Computed values

FeO6RuSr2 in P4/mmm, uniaxially strained by +1.5% along [110] | revPBE+U (remark: doubtful: the cell isn't fully relaxed) | average volume per atom: 12.7 Å3/atom
As3BiGa4 in Pmm2 | PBEsol | average volume per atom: 24.7 Å3/atom
Br6CdPbRb2 in P4/mmm | PET-MAD-S 1.6 (machine-learned potential) | average volume per atom: 37.7 Å3/atom
α-Mg | PBE+D3 | average volume per atom: 22.1 Å3/atom [experiment: volume 23.79 Å³/atom (diffraction)]
CGeSn in P3m1 | PBEsol | average volume per atom: 18.0 Å3/atom
pyrochlore Bi2O7Sn2, biaxial ε∥ = +4.5%, (001) plane | PBEsol | average volume per atom: 14.4 Å3/atom
CsCl-type GaNi | PW91 | average volume per atom: 12.4 Å3/atom [experiment: volume 12.09 Å³/atom (diffraction)]
InTe in C2/m, external pressure of 1.5 GPa | PBE+D3(BJ) | average volume per atom: 28.6 Å3/atom [experiment: InTe (Fm-3m) at ambient pressure: volume 29.22 Å³/atom (diffraction)]
Cl4GaLi in C2/m, uniaxially strained by -3% along [010] | PBE+D3(BJ) | average volume per atom: 20.7 Å3/atom
CoNi2PtSi4 in Pm, uniaxially strained by +1% along [001] | r²SCAN | average volume per atom: 12.7 Å3/atom
Nb3MoCo8 in P-4m2 | SevenNet-0 (machine-learned potential) | average volume per atom: 12.7 Å3/atom
GdOsB4 in Pbam | PBE+U | average volume per atom: 10.4 Å3/atom
AsBi4IO4 in C2/m | SevenNet-0 (machine-learned potential) | average volume per atom: 20.6 Å3/atom
Cl2CuFV in C2/m, external pressure of 3 GPa | r²SCAN | average volume per atom: 16.8 Å3/atom
CoNiSn in P3m1 | PBE (remark: doubtful) | average volume per atom: 14.1 Å3/atom [experiment: CoNiSn (P63/mmc): volume 12.76 Å³/atom (diffraction)]
KLaZr2O6 in I-42m, +1.5% biaxial strain in the (100) plane | MACE-MPA-0 (machine-learned potential) | average volume per atom: 14.5 Å3/atom